## Ni2AuGa in Fm-3m
DFT (r2SCAN) results
remark: without LO-TO splitting
highest-frequency Γ mode without LO–TO splitting: 212 cm^-1

## Au₅Cu in No. 47
DFT (r2SCAN) results
density of electronic states g(E) within roughly 0.2 eV on either side of the Fermi level: 0.265 states/eV per atom
intraband plasma frequency ωp (isotropic average): 8.601 eV
directionally averaged resistivity–mean free path product: 8.754 10⁻¹⁶ Ω m²

## TiNb₄ in No. 166
hybrid DFT (HSE06) results
cell volume per atom: 17.7 Å³ per atom

## Y₂Mn₂Ga in No. 65
HSEsol results
density of electronic states g(E) within roughly 0.2 eV on either side of the Fermi level: 0.528 states/eV per atom

## CrWMo₂Pt₈ in No. 139
MACE-MPA-0 (machine-learned potential) results
remark: doubtful: the cell and its end members may not have kept one structure
WMoPt₄–CrMoPt₄ mixing energy (P4/mmm endmembers as reference): 1.618 meV/atom

## MgHg₂BeTe₄ in No. 115
HISS results
theoretical bandgap: 1.77 eV

## ScRhPt₂ in No. 123
SevenNet-0 (machine-learned potential) results
formation enthalpy: -0.90 eV per atom

## wurtzite AlAs in No. 186, uniaxial strain ε = -1.2% along [0001]
DFT (r2SCAN) results
cell volume per atom: 22.7 Å³ per atom
observed: unstrained AlAs (F-43m): volume = 22.67 Å³/atom (diffraction)